DFT results

Within LDA+U, Pb2ZrTiO6 (Pmm2) (+0.5% isotropic strain within the (010) plane) is found to have an energy difference ΔE with respect to the unstrained lattice of 0.523 meV/atom and a mean in-plane stress σ∥ (positive = tensile) of 1.257 GPa.
In experiments on NaTl (Fd-3m), the volume is 26.19 Å³/atom (diffraction). B32 NaTl was studied in DFT (PBE), where its atomic volume equals 28.3 Å3/atom.
Within MEAM (force field), MnFe (P4/mmm) (+2.4% [001] uniaxial strain, lateral dimensions fixed) is found to have an energy difference ΔE with respect to the unstrained lattice of 3.932 meV/atom and a σ (uniaxial, tension positive) of 4.267 GPa.
A sheet of BP was studied in DFT-LDA, where its lowest zone-centre optic mode frequency (negative when imaginary) equals 304.3 1/cm.
CoTi (P-3m1) was studied in DFT (PBE), where its net magnetization equals 0.70 μB/atom.
Within r2SCAN0, HfGeSi2O8 (I-4m2) (on the lattice of HfSnSi2O8) is found to have a calculated smallest direct gap of 3.388 eV.
Within EAM (force field), PtCu2 (C2/m) is found to have an atomic volume of 12.1 Å3/atom.
Within DFT (PBEsol), SrCaFeTaO6 (F-43m) is found to have a crystal density of 6.286 g/cm³, a mean NN distance of 2.129 Å, an a of 7.865 Å and an average of the 6 shortest interatomic distances from the Ta site of 1.967 Å.
Within DFT (PBE), Al10P8SbAs (Pm) is found to have a formation energy per atom of -0.54 eV atom⁻¹.
kesterite-type Cu2ZnSnS4 (uniaxial [001] strain of -3%) was studied in PET-OMat-S (machine-learned potential), where its energy difference ΔE with respect to the unstrained lattice equals 2.529 meV/atom and its σ (uniaxial, tension positive) equals -1.282 GPa.
Within DFT (PBE), Bi2RuFeO6 (R3) (-2.4% isotropic strain within the (0001) plane) (remark: not the ground state) is found to have an atomic volume of 12.7 Å3/atom.
Ti5Al2C3 MAX phase (+3% isotropic strain within the (0001) plane) was studied in DFT-LDA, where its calculated bandgap equals 0.00 eV.
Within HSE06@PBE, NaLiBa2As2 (P-62m) (+3% biaxial strain in the (10-10) plane) is found to have a calculated bandgap of 1.46 eV.
MoO2 (P42/mnm) (on the lattice of VO2) was studied in DFT (PBE), where its mean NN distance equals 1.878 Å and its average of the 6 shortest interatomic distances from the Mo site equals 1.941 Å.
LuAl3O6 (R3) was studied in MACE-MPA-0+D3(BJ) (machine-learned potential), where its elastic modulus C44 equals 104.0 GPa, its isotropic Poisson ratio (VRH) equals 0.275, its longitudinal wave speed cL in a polycrystal equals 7.439 km s⁻¹, its shear sound speed (polycrystalline) equals 4.141 km s⁻¹ and its elastic-constant Debye temperature TD equals 647.1 K.
In the lab, unstrained SiC (3C (zinc blende), F-43m) shows a highest zone-centre phonon of 797.5 cm⁻¹ (292 K, FTIR reflectance). Within MACE-MPA-0 (machine-learned potential), 4H-SiC (P6_3mc) (uniaxial [1-100] strain of +1.6%) (remark: without LO-TO splitting) is found to have a top zone-centre optical mode of 873 1/cm.
Within rev-vdW-DF2, Ge4SSe3 (Pm) (uniaxial [100] strain of +1%) is found to have an energy difference ΔE with respect to the unstrained lattice of 0.139 meV/atom and a σ (uniaxial, tension positive) of 0.201 GPa.
Within CHGNet 0.3.0 (machine-learned potential), HfNiSi2 (Pmn21) (+1.5% biaxial strain in the (001) plane) is found to have an energy difference ΔE with respect to the unstrained lattice of 3.023 meV/atom and a mean in-plane stress σ∥ (positive = tensile) of 2.098 GPa.
In experiments on unstrained Te (hexagonal, P3121), a = 4.45, c = 5.92 Å. In experiments on unstrained Te (hexagonal-rhombohedral, metallic, P3121), the density is 6.24 g/cm³. trigonal Te (P3_121) (+1% isotropic strain within the (10-10) plane) was studied in PBE+D3(BJ), where its unit-cell parameter c equals 6.035 Å, its crystal density equals 6.558 g/cm³, its mean NN distance equals 2.917 Å, its shortest Te–X distance (X in the first shell) equals 2.917 Å, its longest Te–X distance (X = first-shell neighbor) equals 2.922 Å and its out-of-plane strain normal to (10-10) equals -1.145 %.
Within DFT (PBE), TaTi2VSi4 (Pmmm) is found to have a longest Si–X distance (X = first-shell neighbor) of 2.936 Å.
Within EAM (force field), TiAl (P-6m2) (+1.6% isotropic strain within the (11-20) plane) is found to have a lowest zone-centre optic mode frequency (negative when imaginary) of 73.33 1/cm.
ZrAgZnC2 (I-4m2) (-2.4% isotropic strain within the (001) plane) was studied in PET-OMAD-S (machine-learned potential), where its atomic volume equals 17.8 Å3/atom.
Within HSE06@PBE, tetragonal SrC2 is found to have a calculated bandgap of 2.93 eV.
La2AlLuO6 (Pm) (-0.8% isotropic strain within the (001) plane) was studied in DFT (PBE), where its a equals 5.816 Å, its unit cell dimension b equals 3.826 Å, its unit-cell parameter c equals 8.085 Å, its crystal density equals 5.688 g/cm³, its mean NN distance equals 2.035 Å and its shortest La–X distance (X in the first shell) equals 2.350 Å.
Within DFT-LDA, SnSi3C2Ge2 (Pm) (+3.6% shear strain between [001] and [010]) (remark: doubtful: the k-mesh, or the interpolation on it, may be too coarse) is found to have a N(E) within ~0.2 eV of EF of 0.229 states/eV per atom.
Within HSE06@PBE, Ga8P3As5 (P2) (-1.5% uniaxial strain along [100]) is found to have a calculated bandgap of 1.75 eV.
Within DFT (PBE), HfTi2VS8 (Pmmm) (-1% isotropic strain within the (100) plane) is found to have an atomic volume of 20.1 Å3/atom.
Within DFT (PBE), GaAl2P3 (P3m1) (-1.5% isotropic strain within the (11-20) plane) is found to have a calculated smallest direct gap of 2.083 eV.
Pt2CuAl (P4/mmm) (uniaxial [001] strain of +3.6%) was studied in EAM (force field) (remark: doubtful: it relaxed to a cell whose proportions differ from the given one's by over 8%), where its atomic volume equals 14.1 Å3/atom.
An atomically thin sheet of HfSeTe (+3.6% in-plane biaxial strain) was studied in HSE06 hybrid DFT, where its electron affinity χ equals 4.75 eV.
Within MACE-MPA-0 (machine-learned potential), GeBiSbTe4 (R3m) is found to have an atomic volume of 31.3 Å3/atom.
Sr2MgOsO6 (Fm-3m) was studied in r2SCAN meta-GGA (remark: doubtful: it includes the strain energy of another functional's geometry), where its formation energy per atom equals -2.48 eV atom⁻¹.